Calculated properties

Q: What does GGA-PBEsol give for trigonal ZnMgO2 [P3m1, no. 156] (-1.5% biaxial strain in the (0001) plane)?
A: The hole mass (harmonic mean over directions) is 0.802 m_e, the energy relative to the unstrained cell is 4.511 meV/atom and the mean in-plane stress, positive in tension is -3.895 GPa.

Task: estimate the r²SCAN result for NiPS3 [C2/m] (+1% biaxial strain in the (001) plane, other dimensions held).
Answer: magnetic moment 0.00 μB per atom

Q: What does GGA-PBEsol give for wurtzite BeSe [P63mc]?
A: The formation energy is -0.80 eV per atom.

Task: estimate the GGA-PBE result for tetragonal InScYN3 [I4mm, no. 107] (-1% biaxial strain in the (100) plane).
Answer: energy relative to the unstrained cell 3.032 meV/atom and mean in-plane stress, positive in tension -3.621 GPa

Q: What does vdW-DF give for tetragonal WVO5 [I4mm, no. 107]?
A: The volume is 17.1 Å³ per atom.

Experimentally, NaInO2 (rhombohedral delafossite, R-3m) at ambient pressure has a band gap of 3.9 eV (powder, diffuse reflectance spectroscopy).
Q: What does GGA-PBE give for rhombohedral sodium indate [R-3m, no. 166] (at 5 GPa)?
A: The calculated band gap is 2.14 eV.

Task: estimate the HSE06 result for a two-dimensional structure of AlBP2.
Answer: calculated band gap 2.35 eV

Task: estimate the LDA result for cubic V4HgCdO8 [F-43m, no. 216] (remark: not the ground state).
Answer: largest spin moment on one atom 1.666 μB

Q: What does GGA-PBE give for monoclinic GaCo2CuO4 [C2/m, no. 12] (+2.4% biaxial strain in the (100) plane, other dimensions held)?
A: The density of states within about 0.2 eV of the Fermi level is 0.254 states/eV per atom.

Task: estimate the RPBE result for trigonal Bi2LaLi3 [P-3m1, no. 164] (-2% biaxial strain in the (0001) plane).
Answer: calculated smallest direct gap 0.733 eV

Q: What does GGA-PBE give for cubic NiPtSi [F-43m, no. 216]?
A: The formation energy is -0.19 eV per atom.

Task: estimate the PET-OMAD-S (machine-learned potential) result for SiC2 [P-3m1] (+1% biaxial strain in the (0001) plane).
Answer: energy relative to the unstrained cell 3.010 meV/atom and mean in-plane stress, positive in tension 5.310 GPa